Simulation summary

According to r2SCAN, Ti2FeSi2 in C2/m has a cell volume per atom of 13.9 Å3/atom. Measurements on Ag3AsS4 (Pmn21) find a volume of 22.33 Å³/atom (diffraction). At the r2SCAN level, Ag3AsS4 in #31 shows a cell volume per atom of 22.6 Å3/atom. According to r2SCAN+rVV10, ThH2I2 in #166 has a cell volume per atom of 24.1 Å3/atom. According to r2SCAN+U, a random solid solution of Al0.5Ti1.5O3 in #2 has a cell volume per atom of 10.2 Å3/atom. At the r2SCAN level, IrAg2Zn3 in #65 shows a cell volume per atom of 14.8 Å3/atom. According to r2SCAN+rVV10, a random solid solution of W0.048Pt0.952Se2 in #164 has a cell volume per atom of 21.4 Å3/atom. According to r2SCAN, a random solid solution of MnGa0.5Ir0.5 in #123 has a cell volume per atom of 14.3 Å3/atom. At the r2SCAN level, a random solid solution of Sc0.5Lu0.5Ag4 in #87 shows a cell volume per atom of 18.2 Å3/atom. At the r2SCAN level, a random solid solution of SrAgRhGe2 in #139 shows a cell volume per atom of 20.2 Å3/atom. At the r2SCAN level, a random solid solution of Al4C1.875Si1.125 in #1 (remark: The cell didn't keep the structure that is given, since its atoms moved up to 1.7 Å from their sites and it was strained by 4%, so its values are those of a distorted form) shows a cell volume per atom of 14.5 Å3/atom. According to r2SCAN+rVV10, LaFe in R-3m has a cell volume per atom of 24.3 Å3/atom. As measured, ZrAs (P63/mmc) has a volume of 20.16 Å³/atom (diffraction). At the r2SCAN level, ZrAs in Fm-3m shows a cell volume per atom of 20.3 Å3/atom. According to r2SCAN, a random solid solution of InNb0.25Ta0.75O4 in #13 has a cell volume per atom of 12.1 Å3/atom. At the r2SCAN level, a random solid solution of Sn0.123Mg0.877O in #225 (remark: The cell didn't keep the structure that is given, since its atoms moved up to 1.1 Å from their sites and it was strained by 7%, so its values are those of a distorted form) shows a cell volume per atom of 10.5 Å3/atom. At the r2SCAN+rVV10 level, Ca2LaZn2Ge2 in #166 shows a cell volume per atom of 26.0 Å3/atom. According to r2SCAN, a random solid solution of Zr5Ge0.75Pt2.25 in #193 has a cell volume per atom of 19.9 Å3/atom. At the r2SCAN level, Ca2ZrO4 in Pbam shows a cell volume per atom of 13.2 Å3/atom. When Tl4SnS3 (P4/ncc) is measured, the volume is 27.26 Å³/atom (diffraction). According to r2SCAN+rVV10, Tl4SnS3 in #130 has a cell volume per atom of 27.1 Å3/atom. At the r2SCAN+rVV10 level, RbH2I in #59 shows a cell volume per atom of 26.9 Å3/atom. At the r2SCAN level, Bi6ZnO7(PO4)2 in #5 shows a cell volume per atom of 14.3 Å3/atom. According to r2SCAN, a random solid solution of Hf0.25Ti0.75P2 in #62 has a cell volume per atom of 14.8 Å3/atom. At the r2SCAN+U+rVV10 level, Co3MnO8 in #166 shows a cell volume per atom of 10.1 Å3/atom. According to r2SCAN+U, a random solid solution of LaY0.25Ti0.75O3 in #62 has a cell volume per atom of 13.3 Å3/atom. At the r2SCAN level, Sc3AlN2 in #194 shows a cell volume per atom of 14.5 Å3/atom. According to r2SCAN+rVV10, a random alloy of CdSn0.233Si0.767P2 in I-42d has a cell volume per atom of 22.0 Å3/atom. According to r2SCAN+rVV10, a random alloy of Sc2Te2.688Se0.312 in Fddd has a cell volume per atom of 29.1 Å3/atom. At the r2SCAN+rVV10 level, Pd3PtSe8 in #166 shows a cell volume per atom of 22.1 Å3/atom. At the r2SCAN+rVV10 level, Ba3SnP3 in #14 shows a cell volume per atom of 31.4 Å3/atom. According to r2SCAN+rVV10, a random solid solution of B0.022In0.978As in #216 has a cell volume per atom of 27.7 Å3/atom. At the r2SCAN level, a random solid solution of Cu2Zn0.333Mg0.667SiSe4 in #31 shows a cell volume per atom of 21.7 Å3/atom. At the r2SCAN+rVV10 level, SrCaCuZn in #160 shows a cell volume per atom of 29.7 Å3/atom. According to r2SCAN+rVV10, Sb2AsSe in #8 has a cell volume per atom of 26.1 Å3/atom.